First-principles data

formula, space group, observed, functional, formation enthalpy [eV/atom]
tetragonal Y₂IrIn₈, P4/mmm, -, r2SCAN, -0.5
rhombohedral Ge₂SiH, R-3m, -, r²SCAN+rVV10, 0.0
LaNbO4, I41/amd, -, r2SCAN, -3.4
rhombohedral PbInI₃, R-3, -, BEEF-vdW, -0.6
rhombohedral In₂Pb₄Sn, R-3m, -, LDA, 0.0
cubic ordered Ga₀.₂₅Al₀.₇₅, Pm-3m, -, r2SCAN, 0.1
monoclinic K₃BP₂, C2/c, -, r2SCAN, -0.6
SrAuBi, P63mc, -, r2SCAN, -0.8
orthorhombic Zn₂F₅, Cmmm, -, r²SCAN+rVV10, -2.2
orthorhombic Hg₃Te₂S, Imm2, -, r²SCAN+rVV10, -0.2
orthorhombic LiCaN, Pnma, "formation enthalpy -217 kJ/mol (powder, high-temperature oxide melt drop solution calorimetry)", HSE06, -0.6
orthorhombic TlBi₂, Cmmm, -, PBEsol, 0.0